{"compound": "rhombohedral Br₆GdNa₃", "space_group": "R3", "system": "under uniaxial strain of -0.75% in the [0001] direction", "method": "HSEsol", "total magnetic moment per atom [μ_B/atom]": 0.70}
{"compound": "Ru2CoSn", "space_group": "P42/mmc", "method": "r2SCAN", "total magnetic moment per atom [μ_B/atom]": 0.96}
{"compound": "orthorhombic Ge₄Ni₃Pt", "space_group": "Pmc2₁", "system": "under uniaxial strain of +3% in the [100] direction", "method": "SevenNet-0 (machine-learned potential)", "average volume per atom [A^3/atom]": 14.4}
{"compound": "orthorhombic Co₃Fe₂O₆", "space_group": "Pnnm", "method": "PBE+U", "unit cell dimension a [Å]": 5.123, "lattice parameter b [Å]": 5.790, "lattice constant c [Å]": 8.735}
{"compound": "HfZrNb2O8", "space_group": "I-4", "method": "PBEsol", "enthalpy of formation [eV/atom]": -3.01}
{"compound": "monoclinic ordered Ga₀.₇₅Al₀.₂₅N", "space_group": "Cm", "system": "+2% biaxial strain parallel to (001)", "method": "PET-OMat-S+D3(BJ) (machine-learned potential)", "average volume per atom [A^3/atom]": 11.5}
{"compound": "orthorhombic GaIn₂N₃", "space_group": "Imm2", "method": "HSEsol", "calculated VBM–CBM gap [eV]": 1.00}
{"compound": "C", "system": "atomically thin sheet, biaxially strained in plane by +2.4%", "method": "GFN1-xTB (tight binding)", "remark": "without LO-TO splitting", "highest optical phonon frequency at Γ [cm-1]": 1358}
{"compound": "cubic GaSe", "space_group": "Fm-3m", "method": "PBE+D3(BJ)", "near-Fermi-level density of states (DOS, window half-width ≈ 0.2 eV) [states/eV per atom]": 0.405, "mean carrier speed at the Fermi energy [10⁵ m/s]": 9.994}
{"compound": "KLiTaNbO6", "space_group": "R3", "method": "MACE-MPA-0 (machine-learned potential)", "remark": "without LO-TO splitting", "highest optical phonon frequency at Γ [cm-1]": 886}
{"compound": "PtSe₃TeZr", "system": "atomically thin sheet", "method": "PBEsol", "unit cell dimension a [Å]": 3.720, "lattice parameter b [Å]": 6.174, "average nearest-neighbor distance ⟨dNN⟩ [Å]": 2.568, "thickness t measured between outermost atomic centres [Å]": 3.507, "d_min(Pt–first shell) [Å]": 2.518, "d_max from Pt to its first coordination shell [Å]": 2.672}
{"compound": "rorisite (CaClF)", "system": "+2.4% biaxial strain parallel to (100)", "method": "r2SCAN", "effective mass of electrons [m_0]": 0.68}
{"compound": "rhombohedral CNbW", "space_group": "R3m", "system": "at the lattice parameters of WMoC", "method": "PBEsol", "calculated VBM–CBM gap [eV]": 0.00}
{"compound": "fcc Cu", "method": "LDA", "average volume per atom [A^3/atom]": 10.9, "experiment": "volume = 11.81 Å³/atom (diffraction)"}
{"compound": "cinnabar CdTe", "space_group": "P3₁21", "system": "at the lattice parameters of HgTe", "method": "PBEsol", "arithmetic mean of the Voigt and Reuss shear moduli [GPa]": 17.47, "polycrystalline Young's modulus (Hill) [GPa]": 45.14, "elastic stiffness c44 [GPa]": 19.83, "transverse acoustic velocity vT in polycrystalline form [km s⁻¹]": 1.619, "experiment": "CdTe (F-43m): Young's modulus = 38.1 GPa (literature aggregate value); unstrained CdTe (F-43m): shear modulus = 14.2 GPa; unstrained CdTe (zincblende, F-43m): transverse speed of sound = 1.7 km/s (300 K)"}
{"compound": "orthorhombic O₉Pb₃SnZr₂", "space_group": "Cmmm", "system": "external pressure of 12 GPa", "method": "PBEsol", "average volume per atom [A^3/atom]": 13.2}
{"compound": "Hg2Cd2S3Se", "space_group": "P3m1", "method": "LDA", "average volume per atom [A^3/atom]": 25.4}
{"compound": "monoclinic PtS₄Zr", "space_group": "P2/m", "system": "-1% biaxial strain parallel to (100)", "method": "HSE06@PBE", "calculated Eg^dir [eV]": 1.603}
{"compound": "RuSi2", "space_group": "Fm-3m", "system": "on the lattice of CoSi2", "method": "PBEsol", "remark": "without LO-TO splitting", "highest optical phonon frequency at Γ [cm-1]": 401}
{"compound": "Si2GeO6", "space_group": "C222", "system": "+1.5% biaxial strain in the (001) plane", "method": "PBEsol", "effective mass of electrons [m_0]": 0.53}
{"compound": "cubic BeCdO₈V₄", "space_group": "F-43m", "method": "LDA", "enthalpy of formation [eV/atom]": -2.51}
{"compound": "monoclinic CCrOTi", "space_group": "Cm", "system": "at the lattice parameters of CrTiCN", "method": "r2SCAN", "total magnetic moment per atom [μ_B/atom]": 0.05}
{"compound": "Fe2PtNi", "space_group": "P4mm", "system": "+3% uniaxial strain along [001]", "method": "MACE-MPA-0 (machine-learned potential)", "average volume per atom [A^3/atom]": 13.0}
{"compound": "hcp Ta", "space_group": "P6₃/mmc", "method": "PET-OMat-S (machine-learned potential)", "remark": "without LO-TO splitting", "highest optical phonon frequency at Γ [cm-1]": 181}